r²SCAN gives Sr2HfTiO6 (Pmm2) (+1.5% biaxial strain in the (001) plane) a volume of 13.3 Å³ per atom.

GGA-PBE predicts that HgCdSeTe (R3m) (on the lattice of HgZnSeTe) (remark: doubtful) has a G_VRH of 8.66 GPa, a modulus of elasticity (Hill average) of 24.81 GPa, a second-order elastic constant C11 of 77.87 GPa, a second-order elastic constant C12 of 55.93 GPa, a second-order elastic constant C13 of 50.36 GPa and a second-order elastic constant C33 of 85.50 GPa.

PBE+U predicts that Cs2KNiF6 (Fm-3m) has a volume of 18.9 Å³ per atom.

vdW-DF2 predicts that PtNiSi (F-43m) (+1.5% biaxial strain in the (110) plane) has a density of electronic states g(E) within roughly 0.2 eV on either side of the Fermi level of 0.497 states/eV per atom and a Fermi velocity averaged over the Fermi surface of 5.830 10⁵ m/s.

GGA-PBEsol predicts that K2PdF4 (potassium tetrafluoropalladate(II)) (I4/mmm) (-3% biaxial strain in the (001) plane) has a density of electronic states g(E) within roughly 0.2 eV on either side of the Fermi level of 0.266 states/eV per atom.

HSE06@PBE gives PbTeO3 (P21/m) (-1% uniaxial strain along [010]) a calculated smallest direct gap of 3.473 eV.

GGA-PBEsol gives HfZr2Ni3Al3 (Amm2) a unit-cell parameter a of 3.441 Å, a length of lattice vector b of 11.81 Å, a cell length c of 6.848 Å, a mass per unit volume of 7.377 g/cc, a mean distance to the closest neighbouring atom of 2.550 Å and a shortest Al–X distance (X in the first shell) of 2.417 Å.

Experiment gives Cu (Fm-3m) a C44 of 75.3 GPa. GGA-PBEsol gives fcc copper a second-order elastic constant C44 of 91.64 GPa.